Simulation summary

crystal	space group	system	functional	remark	result	measured
(010)-oriented Cr2MoC surface	Cmcm, no. 63	spin polarization neglected	r2SCAN	-	workfunction 4.72 eV	-
SnIn2MgAs4	I-42m, no. 121	H_i center	r2SCAN	-	H–host binding energy for a single guest atom -1.38 eV; lattice volume expansion due to a single hydrogen interstitial 8.9 Å³; change in total magnetic moment of the cell on adding one H atom 0.00 μB	-
MgLi2Si	P-43m, no. 215	-	HSE06	-	calculated min. direct gap 0.59 eV	-
rock-salt TiC	Fm-3m	no spin	r2SCAN	-	calculated density 4.91 g/cm^3; cohesive energy 7.13 eV per atom; density of states at the Fermi energy 0.124 per eV per atom	TiC (B1, Fm-3m): cohesive energy = 1370 kJ/mol; TiC (NaCl type, Fm-3m): density = 4.938 g/cm³ (theoretical (from lattice))
(211)-oriented C16 NiZr2 surface	-	spin polarization neglected	r2SCAN+rVV10	-	surface formation energy 2.10 J/m2	-
GaSi28C3	I-43m, no. 217	-	B3LYP	-	calculated density 2.51 g/cm^3; energy above the convex hull of competing phases 218 meV atom⁻¹	-
ZrGeO4	F-43m	-	r2SCAN	-	calculated bandgap 5.36 eV	-
(001)-oriented AuPdY surface	Cmcm, no. 63	-	r2SCAN	-	surface formation energy 1.21 J/m2	-
ZnInGaO4	C2/m	neutral O vacancy	r2SCAN	-	vacancy-induced change in total magnetic moment 0.00 μB	-
(11-22)-oriented Ni4CaB surface	P6/mmm, no. 191	spin polarization neglected	PBEsol	-	surface formation energy 1.95 J/m2	-
(010)-oriented Zn2AuZr surface	Cmcm, no. 63	-	r2SCAN	-	surface formation energy 1.43 J/m2	-
(10-10)-oriented Zr5NiBa24O36 surface	P-3, no. 147	spin polarization neglected	r2SCAN	-	surface formation energy 0.81 J/m2	-
SrGeO3	Pm-3m	-	HSEsol	-	calculated min. direct gap 3.10 eV; calculated density 6.48 g/cm^3; energy above the convex hull of competing phases 58 meV atom⁻¹	smallest direct gap = 3.5 eV (cubic perovskite); SrGeO3 (triclinic, P-1): density = 4.47 g/cm³ (direct density measurement)
(111)-oriented CuPt2Er surface	P4/mmm, no. 123	-	r2SCAN	-	surface formation energy 1.45 J/m2	-
ZnPo	F-43m, no. 216	-	r2SCAN	-	E_form -0.33 eV per atom	-
PbRhTb	P-62m, no. 189	-	r2SCAN	-	E_form -0.77 eV per atom	-
cubic AlKO2	-	-	r2SCAN+rVV10	-	E_form -2.76 eV per atom	AlKO2 (Pbca): formation enthalpy = -1141 kJ/mol (298 K)
Bi8Ga15IrP8	C2, no. 5	-	r2SCAN+rVV10	-	E_form -0.15 eV per atom	-
V4Ga2O9	P-3c1, no. 165	-	HSE06	-	calculated bandgap 2.34 eV	-
BaGe6	Cmcm, no. 63	-	r2SCAN	-	mean formation energy of a set of vacancies 0.42 eV	-
Ru2Pt	I4/mmm	-	r2SCAN+rVV10	-	G 186 GPa; modulus of elasticity 466 GPa	-
In2Pd3Ba	P6/mmm, no. 191	-	r2SCAN	-	K0 87 GPa	-
Co5ZrSi3	P63/m, no. 176	-	r2SCAN	the magnetic order is undecided	largest atom-resolved magnetic moment 1.55 μB; saturation magnetization 0.18 T; abs(P(EF)) 2 %; energy gain of the FM state over the most stable alternative spin configuration 1 meV per magnetic atom	-
(110)-oriented CdEu surface	Pm-3m, no. 221	-	r2SCAN	on (110), next to Cd and Eu	dissociative chemisorption energy of CH4 with fragments on neighbouring sites at the r²SCAN level 0.17 eV	-